Calculated properties

| compound | space group | system | experimental value | theory | remark | result |
|---|---|---|---|---|---|---|
| Si | Ia-3 | (111)-plane biaxial strain: +1%, cell clamped out of plane | - | PET-MAD-S 1.6 (machine-learned potential) | - | energy relative to the unstrained cell 2.504 meV/atom; mean in-plane stress, positive in tension 2.098 GPa |
| scheelite NbYO₄ | - | +0.75% [001] uniaxial strain | unstrained NbYO4 (C2/c): optical gap = 4.3 eV (luminescence excitation spectrum) | optB86b-vdW | - | calculated band gap 3.90 eV |
| SrGaAlTe4 | P4/nbm | - | - | PET-OMat-S+D3(BJ) (machine-learned potential) | - | lowest optical phonon at the zone centre (negative if imaginary) 35.45 cm⁻¹ |
| WMoCs₄O₄S₄ | C2 | - | - | DFT-HSE06 | - | volume 30.6 Å³ per atom |
| Cu₂GeSSe₂ | Cmc2₁ | - | - | PET-OMat-S (machine-learned potential) | - | lowest optical phonon at the zone centre (negative if imaginary) 48.32 cm⁻¹ |
| Ni₂V₂CaBaSb₄ | C222 | - | - | DFT-PBEsol | - | density of states within about 0.4 eV of the Fermi level 0.678 states/eV per atom; spin polarisation near the Fermi level 32.50 %; shear modulus (Hill average) 19.86 GPa; Young's modulus (Hill average) 53.47 GPa; highest zone-centre vibration of the computed cell 280.8 cm⁻¹; largest spin moment on one atom 1.353 μB |
| intermetallic CaLaCoCu | Amm2 | - | - | DFT-HSE06 | - | density of states within about 0.2 eV of the Fermi level 0.597 states/eV per atom |
| lanthanum palladium antimonide (LaPdSb) | F-43m | - | - | DFT (LDA) | - | mean electron effective mass 0.41 electron masses |
| alpha-cristobalite SiO2 | P41212 | -1% biaxial strain in the (110) plane | unstrained SiO2 (low cristobalite, P41212): refractive index = 1.486 (at 589 nm, mean refractive index over directions); unstrained SiO2 (α-quartz, P3121): exciton binding energy = 0.6 eV (single crystal, approximate, absorption edge minus first exciton peak) | HSE06+BSE | - | binding energy of the lowest direct exciton 1.306 eV; refractive index at 589 nm with excitons 1.554 |
| Cu₃AsS₄ | P-43m | biaxially strained by +1% in the (111) plane | unstrained Cu3AsS4 (enargite, Pmn21): band gap = 1.28 eV | DFT-HSE06 | doubtful | calculated band gap 0.37 eV |
| Sr2TeCl2 | P-3m1 | - | - | r²SCAN+rVV10 | - | volume 31.6 Å³ per atom |
| barium calcium silver arsenide (BaCaAg₂As₂) | P-3m1 | biaxially strained by +2% in the (11-20) plane | - | BEEF-vdW | doubtful: differences from other cells or methods may come from unequal k-meshes, smearings or other settings | lowest optical phonon at the zone centre (negative if imaginary) 37.95 cm⁻¹ |
| intermetallic Hf₃Zr | P-6m2 | - | - | PET-OMat-S (machine-learned potential) | - | volume 22.6 Å³ per atom |
| magnesium zinc telluride (MgZnTe₂) | I-42d | - | - | DFT-HSE06 | - | calculated smallest direct gap 2.696 eV |
| Pb₂SeS₃ | Fmm2 | - | - | DFT-r2SCAN | - | highest zone-centre vibration of the computed cell 477.3 cm⁻¹ |
| intermetallic TaNi₅ | Cmmm | biaxially strained by -2.25% in the (001) plane | - | DFT-PBEsol | - | lowest optical phonon at the zone centre (negative if imaginary) 149.4 cm⁻¹ |
| TaVGe2Si2 | C2/m | - | - | DFT-r2SCAN | - | mean distance from the V site to its 10 nearest neighbours 2.666 Å |
| Zr2NTe | P63/mmc | - | - | DFT (LDA) | - | volume 16.9 Å³ per atom |
| B1 AlN | - | - | a = 4.05 Å (rock-salt); AlN (2H, P63mc): density = 3.26 g/cm³ | DFT-r2SCAN | - | lattice constant a 4.034 Å; density 4.149 g/cm³; mean distance to the nearest neighbour 2.017 Å; mean distance from Al to its 6 nearest neighbours 2.017 Å |
| barium hafnium sulfide (Ba₂HfS₄) | I4/mmm | biaxially strained by -2.25% in the (001) plane | - | HLE16 | doubtful | mean electronic relative permittivity 5.896; long-wavelength refractive index (mean over directions) 2.428 |
| mercury lead tin telluride (HgPbSn₂Te₄) | P2/m | - | - | r²SCAN-L | doubtful | density of states within about 0.2 eV of the Fermi level 0.314 states/eV per atom |
| fluorite-type Al₂Pt | Fm-3m | - | volume = 17.20 Å³/atom (diffraction) | DFT (LDA) | - | volume 16.8 Å³ per atom |
| cesium chloride (CsCl₂) | I4/mmm | - | - | DFT-r2SCAN | - | lowest optical phonon at the zone centre (negative if imaginary) 21.40 cm⁻¹; mean electronic relative permittivity 2.966; long-wavelength refractive index (mean over directions) 1.722; birefringence (extraordinary less ordinary index) 0.633 |
| InGaF6 | R-3 | - | - | DFT (LDA) | - | formation energy -2.76 eV per atom |